Al2 Si1 Te1 [I-42d, no. 122] by r2SCAN+rVV10 → ΔHf -0.18 eV atom⁻¹
chalcopyrite AgAlSe2 [I-42d, no. 122] by DFT (r2SCAN) → V/N 24.6 Å^3/atom; vs lab value: volume = 23.83 Å³/atom (diffraction)
Cu1 Li3 O3 [P42/mnm, no. 136], no spin by r2SCAN+U → theoretical Eg 1.59 eV; vs lab value: Cu1 Li3 O3 (phase not stated): band gap = 0.88 eV (298 K, n-type)
Na3AuO2 [P42/mnm] by hybrid DFT (HSE06) → theoretical Eg 3.00 eV
Ga5 Ti4 Zn1 [P4/m, no. 83] by r2SCAN+DMFT at 600 K with a fixed double counting, paramagnetic → theoretical paramagnetic-phase band gap from dynamical mean-field theory 0.0 eV, m*/m_DFT from DMFT 1.19, electronic specific heat coefficient γ per formula unit from dynamical mean-field theory 13.8 mJ/(mol K²), equal-time local moment from DMFT 1.608 Bohr magnetons, local magnetic moment at long times in dynamical mean-field theory 0.15 Bohr magnetons
C2 Ta1 Ti1 [R-3m, no. 166] by derived from VASP (r2SCAN) and from the RPA on formation and cohesion (on r2SCAN's orbitals) → absolute deviation of the functional's formation energy E_f from the RPA value 0.013 eV atom⁻¹
(001) Ca1 Ni2 O6 Pr1 surface [Pmn21, no. 31] by DFT (r2SCAN) → surface energy per unit area 1.41 J/m²
Hg1 Mg1 P4 Sn2 [I-4, no. 82] by DFT (r2SCAN) → O2 uptake by weight in the first reaction step 1.4 %
Fe7Ni3 [C2/m], (510) surface by DFT (r2SCAN) → electron work function 4.78 eV
ScSbS3 [Pnma] by r2SCAN+rVV10 → ΔHf -1.27 eV atom⁻¹
Al2CO [R-3m], (01-12) surface by DFT (r2SCAN) → E_vac − E_VBM 3.36 eV
Mo1 N3 Y1 [C2/c, no. 15] by DFT (r2SCAN) → V/N 14.9 Å^3/atom
Cr1 Cu1 O2 [R-3m, no. 166], start: r²SCAN by spin-polarised G0W0 from r2SCAN (with PBEsol+U's spin-orbit coupling added) → G0W0 quasiparticle band gap including spin-orbit coupling (r2SCAN starting point) 2.66 eV, conduction band edge spin splitting (r2SCAN+G0W0 with SOC) 0.00 eV, onset of unoccupied d states measured from the conduction band bottom (G0W0+SOC, r2SCAN starting point) 0.00 eV
Cu2 Ge1 S3 Te1 Zn1 [P1, no. 1] by r2SCAN+rVV10 → O2 uptake by weight in the first reaction step 1.3 %
(100) Ba1 Pd2 Sb2 surface [P4/nmm, no. 129] by DFT (r2SCAN) → electron work function 3.83 eV
Be1 Ca1 O5 Y2 [P21/c, no. 14] by DFT (r2SCAN) → mass density 5.00 g/cm³, atomization energy per atom 6.58 eV atom⁻¹
Tl4Ni7(PO4)6 [Cm] by r2SCAN+U → largest atomic magnetic moment 1.73 Bohr magnetons, volume magnetization μ0M 0.00 T, energy change from FM to the most stable non-FM ordering -3 meV per magnetic atom
In3 Mn1 Rh4 [P4/mmm, no. 123] by r2SCAN+DMFT at 600 K with a fixed double counting → magnetic-ion character at the poorer band edge in DMFT, set to 0 if gapless or if a wide band determines the gap 0.00 %
antiperovskite Mg3AsN [Pm-3m, no. 221] by hybrid DFT (HSE06) → theoretical minimum direct band gap 2.31 eV
Zr2SnC MAX phase [P63/mmc] by DFT (r2SCAN) → ΔHf -0.88 eV atom⁻¹
O4 Ti1 V2 [Cmmm, no. 65] by r2SCAN+U → K0 127 GPa
Ca4 Cl2 Se3 [R-3m, no. 166] by r2SCAN+rVV10 → elastic shear modulus 22 GPa, elastic modulus 54 GPa
O4 Ti2 V1 [Fdd2, no. 43] by DFT (HSE06) → bandgap of the HSE06 calculation used as input to G0W0 1.40 eV
(0001) Fe2 Ir3 surface [R-3m, no. 166] by DFT (r2SCAN) → electron work function 5.32 eV
Ga1 Sc1 Te3 [Cmc21, no. 36] by hybrid DFT (HSE06) → theoretical Eg 0.91 eV
Be8 Ru3 Ti1 [P3m1, no. 156], compare: mixture by RPBE → V_RPBE 9.96 Å^3/atom, RPBE formation energy -0.424 eV atom⁻¹
La4 O4 Se3 [Amm2, no. 38] by DFT (r2SCAN) → K0 81 GPa
Ge1 O9 V3 [P-1, no. 2] by r2SCAN+U → largest atomic magnetic moment 0.66 Bohr magnetons, volume magnetization μ0M 0.00 T, energy change from FM to the most stable non-FM ordering -2 meV per magnetic atom
Sr3SbBO3 [P63/mmc] by DFT (r2SCAN) → net magnetic moment μ 0.00 μ_B/atom
Al3 Os2 [I4/mmm, no. 139] by DFT (r2SCAN) → V/N 13.7 Å^3/atom
Co5 Mn1 [P-62m, no. 189] by DFT (r2SCAN) → ΔHf 0.09 eV atom⁻¹
Cd2 K2 O4 Sr1 [C2/m, no. 12] by hybrid DFT (HSE06) → theoretical minimum direct band gap 2.73 eV